{"formula": "MgCa₂SiF₂", "sg": "P6₃/mmc", "xc": "r²SCAN", "remark": "without LO-TO splitting", "top zone-centre optical mode [cm^-1]": 437}
{"formula": "Si₁₆C₁₇", "sg": "P31m", "xc": "r²SCAN", "remark": "without LO-TO splitting", "top zone-centre optical mode [cm^-1]": 976}
{"formula": "Bi₂O₃", "sg": "Fd-3m", "xc": "r²SCAN", "remark": "without LO-TO splitting", "top zone-centre optical mode [cm^-1]": 640}
{"formula": "anatase TiO₂", "xc": "r²SCAN", "remark": "without LO-TO splitting", "top zone-centre optical mode [cm^-1]": 631, "observed": "highest zone-centre phonon = 639 cm⁻¹ (anatase, powder, Raman)"}
{"formula": "Ti₂Ba₂GeO₈", "sg": "Cmm2", "xc": "r²SCAN", "remark": "without LO-TO splitting", "top zone-centre optical mode [cm^-1]": 904}
{"formula": "Y3Sn2SbTe8", "sg": "C2/m", "xc": "r2SCAN+rVV10", "remark": "without LO-TO splitting", "top zone-centre optical mode [cm^-1]": 179}
{"formula": "Bi3S4Cl", "sg": "R3m", "xc": "r²SCAN", "remark": "without LO-TO splitting", "top zone-centre optical mode [cm^-1]": 266}
{"formula": "Ca₂B₂O₅", "sg": "P2₁/c", "xc": "r²SCAN", "remark": "without LO-TO splitting", "top zone-centre optical mode [cm^-1]": 1495}